Computed values

formula, symmetry, system, measured, theory, remark, result
TaNbPt2Si2, Pmn21, -, -, M06-SX, -, calculated band gap 0.00 eV
ZrInSb2, Amm2, "(010) surface, 5.9 Å film", -, DFT (r2SCAN), -, surface energy γ 1.01 J/m2
Ta8Ni intermetallic, "I4/mmm, tetragonal", "(110)-oriented surface, 20.2 Å film", -, optPBE-vdW, -, workfunction 4.97 eV
Ti3Fe2Al intermetallic, "P4/mmm, tetragonal", -, -, PBEsol+DMFT, -, maximum PM-phase persistent d-shell moment 0.288 Bohr magnetons; maximum equal-time d-shell moment 1.698 Bohr magnetons; quasiparticle mass enhancement factor m*/mb 1.350
MnAu3 intermetallic, -, "thin (100)-oriented layer, about 8 Å thick, with Pd for the outermost Au", -, hybrid DFT (HSE06), -, net spin moment 1.20 μB per atom
Mn2Sn3O8 (manganese tin oxide), "C2/m, monoclinic", "point defect P_O (next to 3 Sn), 1 in 16", -, N12, doubtful: it includes the strain energy of another functional's geometry, substitutional energy 3.81 eV
ScSb5Se6Te3, "Cm, monoclinic", "two-dimensional crystal, 2 layers", -, r2SCAN+D3(BJ), doubtful, ionisation energy 4.13 eV
Zn3Al intermetallic, "P4/mmm, tetragonal", -, -, DFT (LDA), -, DOS within ~0.4 eV of EF 0.311 states/eV per atom
ordered Ga0.25Al0.75N, "P-4m2, tetragonal", -, "Ga0.25Al0.75N (alloy, wurtzite, P63mc): band gap = 5.25 eV (film, 300 K, deep-UV photoluminescence)", DD-PBE0, -, calculated maximum gap around the Fermi energy 4.961 eV; calculated highest occupied to lowest unoccupied eigenvalue gap 4.961 eV
MgAuCu2 intermetallic, "I4/mmm, tetragonal", "(100)-oriented surface, 5.8 Å film", -, DFT (r2SCAN), -, nearest-neighbor distance averaged over all atoms 2.628 angstrom; distance between the top and bottom atomic planes of the slab 4.088 angstrom; shortest nearest-neighbor distance 2.550 angstrom
MnFe2Al3 intermetallic, "P4/mmm, tetragonal", "(101)-oriented surface, 5.4 Å film", -, N12, doubtful: it includes the strain energy of another functional's geometry, surface energy γ 2.75 J/m2
AuAg3 intermetallic, "C2/m, monoclinic", "(010)-oriented surface, 5.7 Å film", -, DFT (LDA), doubtful: it includes the strain energy of another functional's geometry, surface energy γ 1.60 J/m2